At the DD-RSH-CAM level, SrO2 (I4/mmm) (pressure: 6 GPa) shows a calculated band gap of 6.5 eV.

According to evGW@r2SCAN, SnCd4Te5 (R3m) has a calculated band gap of 1.3 eV.

At the HSE06 level, MgCdHg2Se4 (P3m1) (P3m1-ordered, unlike-pair fraction 20%) shows a calculated band gap of 0.8 eV.

At the HSEsol level, CdZn3S3Te (R3m) shows a calculated band gap of 1.9 eV.

At the PBEsol level, UNi2Ge2 (I4/mmm) (under biaxial strain of +3% in the (100) plane, other dimensions fixed) shows a calculated band gap of 0.0 eV. In the lab, unstrained UNi2Ge2 (ThCr2Si2 type, I4/mmm) shows a band gap of 0 eV (a metal, no gap).

At the HSE06 level, CaAuBi (P63/mmc) shows a calculated band gap of 0.0 eV.

At the HSE06 level, Ba3La6CoNi2 (P-31m) shows a calculated band gap of 0.0 eV.

According to HSE06, Fe2Ir2Pd3 (R3m) (on the lattice of Fe2Co2Pd3) has a calculated band gap of 0.0 eV.

At the WC level, Ba2MgAs2 (Ibam) shows a calculated band gap of 0.9 eV.

According to mBEEF, Ti2S (P63/mmc) (in the Ti2Se lattice) has a calculated band gap of 0.0 eV. Experimentally, unstrained Ti2S (Pnnm) has a band gap of 0 eV (metallic, no gap).

At the HSEsol level, Mg3Y4Ag (P4/mmm) shows a calculated band gap of 0.0 eV.

At the HSE06 level, CrMnAs2 (Pmn21) (+0.5% isotropic strain within the (100) plane) (remark: doubtful: it relaxed to a cell whose proportions differ from the given one's by over 8%) shows a calculated band gap of 0.0 eV.

According to r2SCAN, CuInSbO4 (Imma) has a calculated band gap of 0.0 eV.

According to r2SCAN, PtRhNiAl3 (P4mm) (-1.2% uniaxial strain along [110]) has a calculated band gap of 0.0 eV.

According to evGW0@PBEsol, C10H6Br6N2O2 (P-1) has a calculated band gap of 4.0 eV.

At the HSE06 level, Ruddlesden-Popper Sr2SnO4 (I4/mmm) shows a calculated band gap of 4.5 eV. Experiment gives Sr2SnO4 (Cmce) an optical gap of 4.6 eV (roughly, at an unstated temperature, by optical absorption).